First-principles data

Sr2LaRuO6 in R-3 was studied in MACE-MPA-0 (machine-learned potential), where its lowest optical phonon frequency at Γ (imaginary shown as negative) equals 90.83 cm-1.
Within DFT-PBEsol, c-BP (+1.5% biaxial strain in the (001) plane) is found to have a lowest optical phonon frequency at Γ (imaginary shown as negative) of 807.1 cm-1.
Ga₂AlNAs₂ in I-4m2, no. 119 was studied in PET-OMAD-S (machine-learned potential), where its lowest optical phonon frequency at Γ (imaginary shown as negative) equals 72.88 cm-1.
ordered AlP₀.₇₅As₀.₂₅ in Amm2, no. 38 (-3.6% biaxial strain in the (001) plane, other dimensions held) was studied in PET-OMat-S (machine-learned potential), where its lowest optical phonon frequency at Γ (imaginary shown as negative) equals 58.29 cm-1.
PbCdSe₂ in P3m1, no. 156 was studied in DFT (LDA), where its lowest optical phonon frequency at Γ (imaginary shown as negative) equals 11.29 cm-1.
hexagonal graphite (C) (-1% biaxial strain in the (0001) plane) was studied in rev-vdW-DF2, where its lowest optical phonon frequency at Γ (imaginary shown as negative) equals 47.40 cm-1.
Ga₂NAs in P3m1, no. 156 was studied in MACE-MPA-0 (machine-learned potential), where its lowest optical phonon frequency at Γ (imaginary shown as negative) equals 80.99 cm-1.
cubic CeO₂ (+3% uniaxial strain along [111]) was studied in DFT-PBE, where its lowest optical phonon frequency at Γ (imaginary shown as negative) equals 239.1 cm-1, its one-third of the trace of the high-frequency dielectric tensor equals 7.951 and its n_∞ (orientational average) equals 2.820. As measured, unstrained CeO2 (Fm-3m) has an electronic permittivity of 5.31 (single crystal, transmissivity and reflectivity) and a refractive index of 2.4.
Within DFT-r2SCAN, RuAl2 in Fddd is found to have a lowest optical phonon frequency at Γ (imaginary shown as negative) of 134.0 cm-1.
cubic BaTiO₃ was studied in DFT-PBE, where its lowest optical phonon frequency at Γ (imaginary shown as negative) equals -247.4 cm-1, its one-third of the trace of the high-frequency dielectric tensor equals 6.782, its n_∞ (orientational average) equals 2.604 and its birefringence Δn (n_e − n_o) equals 0.000. As measured, it has a refractive index of 2.4 (cubic perovskite, single crystal, paraelectric phase). As measured, BaTiO3 (P4mm) has a size of the birefringence of 0.064 (single crystal, at 600 nm). As measured, BaTiO3 (tetragonal perovskite, P4mm) has an electronic permittivity of 5.3 (single crystal, ellipsometry).
TaW in Cmmm, no. 65 was studied in rev-vdW-DF2, where its lowest optical phonon frequency at Γ (imaginary shown as negative) equals 137.5 cm-1.
Within PET-OMat-S (machine-learned potential), TaTiAl₁₀ in P312, no. 149 is found to have a lowest optical phonon frequency at Γ (imaginary shown as negative) of 124.2 cm-1.